Simulation summary

Calculations on Lu<sub>3</sub>NiGa<sub>2</sub>In<sub>2</sub>Ge (Amm2, No. 38) with DFT (r2SCAN) yield a heat of formation of -0.60 eV per atom.
With SCAN+rVV10, we obtain for a Sc-for-Mo substitution (Sc<sub>Mo</sub>) (site 1 of 2) in tungsten molybdenum sulfide WMoS<sub>4</sub> (Cm, No. 8) (on 1 of 6 sublattice sites) a theoretical max. energy gap near E<sub>F</sub> of 0.252 eV and a theoretical HOMO-LUMO gap of 0.000 eV. In experiments on undoped WMoS4 (alloy, P63/mmc), the band gap is 1.4 eV (photoluminescence at ambient conditions).
With PBEsol+D3(BJ), we obtain for the (11-20) surface of GaAl2As3 (P3m1) (4.0 Å film) a conduction band minimum below the vacuum level of 3.74 eV.
With vdW-DF3-opt2, we obtain for the (010) surface of Zr<sub>2</sub>CoGa intermetallic (P2<sub>1</sub>/m, No. 11) (film 7.5 angstroms in thickness) (remark: doubtful: it includes the strain energy of another functional's geometry) a surface energy γ of 1.97 J/m².
Calculations on B24AuSi7 (Cm) (close pair) with DFT (r2SCAN) yield an energy of the pair relative to the two isolated defects of -0.210 eV.
Calculations on RhCoHgAl (F-43m) with DFT (r2SCAN) yield a net magnetization of 0.34 μB/atom.
With hybrid DFT (HSE06), we obtain for BaNiGe2 (P21/m) a V/N of 21.6 Å³ per atom.
Calculations on Cl substituting for C in CuBC4N4 (P-43m) (1 in 16) with DFT (LDA) (remark: doubtful: it includes the strain energy of another functional's geometry) yield a substitution energy of 1.82 eV.
With rVV10, we obtain for Ta substituting for Ti in TiMoSTe3 (P3m1) (1 in 4) a total magnetization of the cell of 0.975 Bohr magnetons and a maximum site-projected spin moment of 0.179 Bohr magnetons.
Calculations on CaNb<sub>2</sub>Pt<sub>2</sub> intermetallic (Fmmm, No. 69) with PET-OMAD-S (machine-learned potential) (remark: doubtful: it relaxed to a cell whose proportions differ from the given one's by over 8%) yield a G<sub>Hill</sub> of 23.58 GPa, a Young's modulus (Voigt–Reuss–Hill average) of 66.89 GPa, a Poisson's ratio (Hill) of 0.418, a longitudinal sound speed in the polycrystalline material of 4.021 km/s, a transverse acoustic velocity v<sub>T</sub> in polycrystalline form of 1.507 km/s and a Debye temperature Θ<sub>D</sub> from the average sound velocity of 188.5 K.
With DFT (r2SCAN), we obtain for RbCdSbBr3Cl3 (P1) a V/N of 35.1 Å³ per atom.
With DFT (PBEsol), we obtain for Si substituting for Ge in Pt2PdGe (Fmmm) (1 in 8) a DOS within ~0.4 eV of E<sub>F</sub> of 0.350 states/eV per atom.
Calculations on the titanium tin oxide TiSn<sub>3</sub>O<sub>8</sub> (Immm, No. 71) with GW (G0W0@PBEsol) yield a theoretical bandgap of 3.68 eV.
Calculations on the (010) surface of LaSb<sub>2</sub> (lanthanum diantimonide) (P2<sub>1</sub>/c, No. 14) (film 14.5 angstroms in thickness) with DFT (r2SCAN) (remark: doubtful: it includes the strain energy of another functional's geometry) yield a surface energy γ of 0.68 J/m².
With DFT (r2SCAN), we obtain for a Ge-for-Al substitution (Ge<sub>Al</sub>) in NiCu<sub>2</sub>Al intermetallic (P4/mmm, No. 123) (on 1 of 8 sublattice sites) a DOS within ~0.4 eV of E<sub>F</sub> of 0.417 states/eV per atom.
With hybrid DFT (HSE06), we obtain for the (100) surface of neptunium gold silicide NpAu<sub>2</sub>Si<sub>2</sub> (I4/mmm, No. 139) (film 4.2 angstroms in thickness) (remark: doubtful: it includes the strain energy of another functional's geometry) a surface energy γ of 1.00 J/m².
Calculations on the neutral N interstitial (N<sub>i</sub>) in MnIr<sub>3</sub> intermetallic (I4/mmm, No. 139) (in the iridium-rich limit, using a cell of 32 atoms) with BEEF-vdW (remark: doubtful: it includes the strain energy of another functional's geometry) yield a formation energy of 2.79 eV.
With DFT (PBEsol), we obtain for the barium hafnium manganese oxide Ba<sub>3</sub>Hf<sub>2</sub>MnO<sub>9</sub> (P-3m1, No. 164) a maximum site-projected spin moment of 2.507 Bohr magnetons.
With MS0, we obtain for Al<sub>4</sub>Se<sub>3</sub>STe<sub>2</sub> (Cm, No. 8) a V/N of 28.6 Å³ per atom.
Calculations on α-PbO2 (Pbcn) with MACE-MPA-0 (machine-learned potential) yield a V/N of 14.4 Å³ per atom. Experiment gives PbO2 (Pbcn) a volume of 13.49 Å³/atom (diffraction).
With r²SCAN+rVV10, we obtain for the (010) surface of silver manganese chromium sulfide Ag<sub>2</sub>MnCr<sub>2</sub>S<sub>6</sub> (C2/m, No. 12) (film 15.4 angstroms in thickness) a maximum site-projected spin moment of 3.302 Bohr magnetons.
With DFT (r2SCAN), we obtain for a neutral missing Si atom (v<sub>Si</sub>) in Ti<sub>3</sub>Ni<sub>4</sub>Ge<sub>2</sub>Si<sub>2</sub> (C2/m, No. 12) (vs. pure elements, 33 atoms/cell) a formation energy of 3.18 eV.
With DFT (r2SCAN), we obtain for ZrNb<sub>4</sub>Mn<sub>5</sub> intermetallic (P4/mmm, No. 123) an elastic stiffness coefficient c<sub>33</sub> of 421.9 GPa, an elastic stiffness coefficient c<sub>44</sub> of 70.94 GPa, a Poisson's ratio (Hill) of 0.300, a longitudinal sound speed in the polycrystalline material of 6.412 km/s, a transverse acoustic velocity v<sub>T</sub> in polycrystalline form of 3.429 km/s and a Debye temperature Θ<sub>D</sub> from the average sound velocity of 467.2 K.
With HSEsol, we obtain for a neutral Pt vacancy (site 1 of 3) in La2ScPt4Al3 (P-4m2) (30-atom cell) a DOS within ~0.4 eV of E<sub>F</sub> of 0.534 states/eV per atom.
With DFT (r2SCAN), we obtain for the lead mercury tin selenide Pb<sub>2</sub>HgSnSe<sub>4</sub> (P2/m, No. 10) a heat of formation of -0.45 eV per atom.
Calculations on a neutral missing Sc atom (v<sub>Sc</sub>) (next to 3 In, 10 Sc and 2 Te) in scandium indium telluride Sc<sub>10</sub>In<sub>3</sub>Te<sub>3</sub> (P-62m, No. 189) (supercell of 32 atoms) with r²SCAN+rVV10 yield a DOS within ~0.4 eV of E<sub>F</sub> of 0.829 states/eV per atom.
Calculations on Sr3LaNi8 (R3m) with DFT (PBEsol) yield a V/N of 16.0 Å³ per atom.
Calculations on F substituting for O in Gd2BiO2 (I4/mmm) (25% F) with DFT (PBEsol) yield a DOS within ~0.4 eV of E<sub>F</sub> of 0.715 states/eV per atom, a spin polarisation near the Fermi level of -75.81 %, a total magnetization of the cell of 27.66 Bohr magnetons and a maximum site-projected spin moment of 6.789 Bohr magnetons.
With HSE06+D3, we obtain for a sheet of ScSb5Se6Te3 (Cm) (1 layer) a theoretical bandgap of 1.31 eV.
Calculations on a neutral missing Si atom (v<sub>Si</sub>) (site 4 of 5) in Si<sub>5</sub>C<sub>7</sub> (Pm, No. 6) (supercell of 24 atoms) with r²SCAN0 yield a theoretical max. energy gap near E<sub>F</sub> of 2.580 eV and a theoretical HOMO-LUMO gap of 2.580 eV.
With DFT (LDA), we obtain for Cu2RhI6 (R-3) (remark: doubtful: it includes the strain energy of another functional's geometry) a heat of formation of -0.49 eV per atom.
With hybrid DFT (HSE06), we obtain for the titanium molybdenum carbide Ti<sub>3</sub>MoC<sub>4</sub> (I4/mmm, No. 139) (remark: doubtful: it includes the strain energy of another functional's geometry) a heat of formation of -0.80 eV per atom.